Computed values

Formula & Symmetry & Case & Theory & Average volume per atom [A^3/atom] & measured \\
\hline
Mg16Sn8Ge8AsP31 & P1, no. 1 & - & r2SCANh & 23.5 & - \\
HfTaSe & P4/nmm, no. 129 & - & optB86b-vdW & 19.7 & - \\
TlSc3N2 & P63/mmc & - & r2SCAN+rVV10 & 15.1 & - \\
Ca24Ti3GeO32 & Pm-3m, no. 221 & - & r2SCANh & 13.8 & - \\
Cd3W(H2PO3)8·4H2O & P1, no. 1 & - & r2SCAN+rVV10 & 10.0 & - \\
Hf24ZnGe16 & P4/m, no. 83 & spin polarization neglected & r²SCAN & 18.6 & - \\
AgCu7In8Te16 & I-4, no. 82 & - & HSEsol & 29.8 & - \\
AgZn2InS4 & I-4 & - & r²SCAN & 21.9 & - \\
Ti3InO & Cmcm, no. 63 & - & r²SCAN & 14.9 & - \\
Sr2LuBiO6 & P2_1/c, no. 14 & spin polarization neglected & r²SCAN & 14.5 & - \\
titanium orthosilicate & Cmmm, no. 65 & - & HSE06 & 9.0 & - \\
CsCl-type ScAg & - & spin polarization neglected & r²SCAN & 19.9 & ScAg (Pm-3m): volume 19.86 Å³/atom (diffraction) \\
SrNiSn3 & I4mm & - & r²SCAN & 24.6 & volume 24.44 Å³/atom (diffraction) \\
manganese orthosilicate & Pnma, no. 62 & - & r2SCAN+U & 11.6 & volume 11.62 Å³/atom (diffraction) \\
Pt8H & F-43m, no. 216 & spin polarization neglected & r²SCAN & 14.1 & - \\
Mg4Pt2AlSi & P-6m2, no. 187 & - & r²SCAN & 17.3 & - \\
Au6Hg5 & P63/mcm & - & r²SCAN & 20.4 & volume 19.54 Å³/atom (diffraction) \\
Lu8Bi7O28(AsO4) & C2, no. 5 & - & r2SCANh & 12.4 & - \\
KNaGeO3 & Pna2_1, no. 33 & - & r²SCAN & 14.6 & - \\
Zr2TaGe2 & P4/mbm, no. 127 & - & r²SCAN & 18.4 & - \\
Na2ZnSnS4 & Pc & - & r²SCAN & 25.1 & - \\
CaPd2Zn9 & I4_1/amd, no. 141 & - & r²SCAN & 15.8 & - \\
SiTe & Pnma & - & r2SCAN+D4 & 26.9 & - \\
TiTaO4 & I4_1md, no. 109 & - & r²SCAN & 11.3 & - \\
In8Ga16Al7SbO48 & C2, no. 5 & spin polarization neglected & r2SCANh & 11.2 & - \\
Ba7SrW16O48(TeO3)8 & Cm, no. 8 & - & r²SCAN & 14.8 & - \\
Sc2Rh5Sb & Pbam, no. 55 & - & r²SCAN & 15.6 & - \\
Mn2FeWO6 & P1, no. 1 & - & r2SCAN+U & 11.3 & - \\
Li7NbO6 & P1, no. 1 & - & r2SCAN+rVV10 & 8.9 & - \\
CrB-type niobium monoboride & - & - & r²SCAN & 11.4 & volume 11.39 Å³/atom (diffraction) \\
huebnerite manganese tungstate & - & - & r2SCAN+U+rVV10 & 11.5 & volume 11.53 Å³/atom (diffraction) \\
Rh3TlSnS2 & R-3m, no. 166 & - & r2SCAN+rVV10 & 17.9 & - \\